First-principles data

Compound & Space group & Case & Functional & Remark & Volume [Å³/atom] & expt. \\
\hline
Cs2MnS2 & Ibam & +2% uniaxial strain along [001] & DFT (PBE) & - & 34.3 & unstrained Cs2MnS2 (Ibam): volume 33.54 Å³/atom (diffraction) \\
AlYSc2N4 & Pmmm & at p = 5 GPa & DFT (PBEsol) & - & 11.1 & - \\
SnTi2BaO6 & Fm-3m & - & MACE-MPA-0 (machine-learned potential) & - & 12.7 & - \\
In4PAs2Sb & Amm2 & -0.8% strain applied along the [010] axis & MACE-MPA-0 (machine-learned potential) & - & 30.3 & - \\
Cd2STe & P3m1 & +1% biaxial strain in the (0001) plane & PET-OMat-S (machine-learned potential) & - & 31.4 & - \\
Cr4CaSr3O12 & Pm & - & PBE+U & - & 11.5 & - \\
Ti3HfSi2Ge2 & Pmmm & - & DFT (PBE) & - & 16.2 & - \\
MgNiO2 & C2/m & - & DFT (PBE) & doubtful & 9.4 & - \\
Cd3SeTe2 & Imm2 & -1.5% (010) biaxial strain & bond-order (force field) & - & 31.2 & - \\
In10CdCa & P6/mmm & - & PET-OMAD-S (machine-learned potential) & - & 27.9 & - \\
GaCuCl4 & Cmmm & at p = 6 GPa & CHGNet 0.3.0 (machine-learned potential) & - & 19.1 & GaCuCl4 (P-42c) at ambient pressure: volume 24.90 Å³/atom (288 K, diffraction) \\
AlKSTe & Pmm2 & - & DFT (PBEsol) & - & 31.5 & - \\